First-principles data

ZrGeO4 [I41/a, No. 88] / hybrid DFT (HSE06) / atomic volume: 10.4 Å³/atom [measured: volume = 10.41 Å³/atom (diffraction)]
Sn3S5Se [P31m] / rVV10 / atomic volume: 24.2 Å³/atom
Al5As2Sb3 [I-4m2] / PET-OMAD-S (machine-learned potential) / atomic volume: 26.5 Å³/atom
Zr2Ru3In [P4/mmm, No. 123] / r²SCAN+rVV10 / atomic volume: 16.9 Å³/atom